Calculated properties

crystal	space group	case	measured	theory	result
GeSiN₂O	Cm	-	-	DFT (PBE)	a-axis length 5.674 angstrom; lattice constant b 9.167 angstrom; unit cell dimension c 5.034 angstrom; volumetric mass density 3.671 g/cm3; avg. NN distance rNN 1.721 angstrom; cell angle beta (conventional cell) 90.52 °
Sn2SSe	Pmn21	-	-	rVV10	a-axis length 4.156 angstrom; lattice constant b 11.70 angstrom; unit cell dimension c 4.520 angstrom; volumetric mass density 5.267 g/cm3; avg. NN distance rNN 2.747 angstrom; shortest Se–X distance (X in the first shell) 2.825 angstrom
SrZn₂Sb₂	P-3m1	pressure: 4 GPa	SrZn2Sb2 (P-3m1) at ambient pressure: a = 4.503, c = 7.721 Å (polycrystal)	DFT (PBEsol)	a-axis length 4.389 angstrom; unit cell dimension c 7.380 angstrom; volumetric mass density 6.230 g/cm3; avg. NN distance rNN 2.751 angstrom; shortest Sr–X distance (X in the first shell) 3.206 angstrom; d_max from Sr to its first coordination shell 3.206 angstrom
ordered W₀.₅Mo₀.₅Se₀.₇₅Te₁.₂₅	Pm	+1% strain applied along the [010] axis	-	PBE+D3(BJ)	a-axis length 6.123 angstrom; lattice constant b 3.430 angstrom; unit cell dimension c 12.98 angstrom; volumetric mass density 8.741 g/cm3; avg. NN distance rNN 2.657 angstrom; shortest Se–X distance (X in the first shell) 2.531 angstrom
SnGa₄Se₇	Pc	+0.5% strain applied along the [001] axis	SnGa4Se7 (Pc): a = 7.577, b = 6.666, c = 13.023 Å (293 K, X-ray diffraction, on the paper's own axes); unstrained SnGa4Se7 (monoclinic, Pc): density = 5.009 g/cm³ (single crystal, X-ray density)	r2SCAN meta-GGA	a-axis length 7.646 angstrom; lattice constant b 6.739 angstrom; unit cell dimension c 13.21 angstrom; volumetric mass density 4.838 g/cm3; avg. NN distance rNN 2.429 angstrom; shortest Sn–X distance (X in the first shell) 2.775 angstrom
ordered PtGe₀.₅Si₀.₅	Pmn2₁	-	-	DFT (PBEsol)	a-axis length 3.627 angstrom; lattice constant b 5.710 angstrom; unit cell dimension c 5.999 angstrom; volumetric mass density 13.12 g/cm3; avg. NN distance rNN 2.459 angstrom; shortest Pt–X distance (X in the first shell) 2.420 angstrom
Pb₃NiNb₂O₉	Cm	-	-	PBE+U	a-axis length 5.745 angstrom; lattice constant b 17.26 angstrom; unit cell dimension c 4.243 angstrom; cell angle beta (conventional cell) 90.50 °
ordered Mg₀.₅Zn₀.₅Te	P3m1	-	-	DFT (PBE)	a-axis length 4.473 angstrom; unit cell dimension c 7.385 angstrom; volumetric mass density 4.475 g/cm3; avg. NN distance rNN 2.716 angstrom; shortest Zn–X distance (X in the first shell) 2.683 angstrom; d_max from Zn to its first coordination shell 2.722 angstrom
ordered Ga₀.₆Al₀.₄P₀.₈As₀.₂	Cm	+3% strain applied along the [001] axis	-	DFT (PBEsol)	a-axis length 12.93 angstrom; lattice constant b 3.866 angstrom; unit cell dimension c 9.799 angstrom; volumetric mass density 3.633 g/cm3; avg. NN distance rNN 2.376 angstrom; shortest P–X distance (X in the first shell) 2.359 angstrom
LaScS₃	Pnma	-	-	DFT (PBEsol)	a-axis length 7.158 angstrom; lattice constant b 9.513 angstrom; unit cell dimension c 6.457 angstrom; volumetric mass density 4.230 g/cm3; avg. NN distance rNN 2.586 angstrom; shortest La–X distance (X in the first shell) 2.842 angstrom
MgZnF4	P-421m	-	-	DFT (PBE)	a-axis length 4.743 angstrom; unit cell dimension c 6.272 angstrom; volumetric mass density 3.899 g/cm3; avg. NN distance rNN 2.023 angstrom; shortest F–X distance (X in the first shell) 2.017 angstrom; d_max from F to its first coordination shell 2.080 angstrom
perovskite KZnF3	Pm-3m	-	a = 4.06 Å (perovskite, cubic or pseudocubic cell), density = 4.024 g/cm³ (cubic perovskite, 295 K, X-ray density)	DFT (PBEsol)	a-axis length 4.058 angstrom; volumetric mass density 4.012 g/cm3; avg. NN distance rNN 2.197 angstrom; shortest F–X distance (X in the first shell) 2.029 angstrom; d_max from F to its first coordination shell 2.029 angstrom
3R-CaSi₂	-	ε_biax = +1.2% in the (0001) plane	unstrained CaSi2 (3-layer polytype, R-3m): a = 3.825, c = 15.882 Å (powder X-ray diffraction); unstrained CaSi2 (C12, R-3m): density = 2.5 g/cm³	DFT (PBEsol)	a-axis length 3.855 angstrom; unit cell dimension c 15.59 angstrom; volumetric mass density 2.389 g/cm3; avg. NN distance rNN 2.641 angstrom; shortest Si–X distance (X in the first shell) 2.426 angstrom; d_max from Si to its first coordination shell 2.426 angstrom
CaCr2GeO6	Cc	-	-	PBE+U	a-axis length 10.17 angstrom; lattice constant b 8.768 angstrom; unit cell dimension c 5.153 angstrom; cell angle beta (conventional cell) 90.20 °
LaBiAl₂O₆	R32	ε_biax = -0.75% in the (0001) plane	-	DFT (PBE)	a-axis length 5.372 angstrom; unit cell dimension c 13.19 angstrom; volumetric mass density 7.523 g/cm3; avg. NN distance rNN 2.019 angstrom; shortest O–X distance (X in the first shell) 1.913 angstrom; d_max from O to its first coordination shell 1.924 angstrom
ordered Si₀.₅Ge₀.₅	P3m1	-	-	DFT (PBE)	a-axis length 3.959 angstrom; unit cell dimension c 13.00 angstrom; volumetric mass density 3.790 g/cm3; avg. NN distance rNN 2.422 angstrom; minimum distance from Si to any other atom 2.405 angstrom